ScBi2BO6 in R3 | PBE | average volume per atom 14 Å³/atom
intermetallic CoZn in P6̄m2, #187 | MACE-MPA-0 (machine-learned potential) | formation energy from the elements 0.0 eV per atom
Ge1 I3 Rb1 in Pm3̄m, #221 | HSE06 | theoretical band-gap energy 0.5 eV
SiO2 in Pna21, +1.5% uniaxial strain along [001] | PW91 | theoretical band-gap energy 6.0 eV [observed: unstrained SiO2 (phase not stated): band gap = 9.0 eV (300 K)]
AlInGa₂Sb₄ (aluminum indium gallium antimonide) in P4̄m2, #115, -1.5% equibiaxial strain in (100), other strain components zero | PBE | energy relative to the unstrained structure 4.908 meV per atom | mean in-plane stress σ∥ (positive = tensile) -1.654 GPa
intermetallic FePt in R3̄m, #166, ferromagnetic (112̄0) planes stacked antiferromagnetically | PBE | total magnetic moment per atom 0.0 μ_B/atom [observed: FePt (P4/mmm): net moment = 1.7 μB/atom]
As1 Bi1 Se2 Te1, freestanding sheet | PBE (remark: doubtful) | direction-averaged hole mass mh (harmonic mean) 0.734 m0
1T-HfS₂ in P3̄m1, #164, -1% (0001) biaxial strain | GW (G0W0@PBE) | theoretical minimum direct band gap 2.709 eV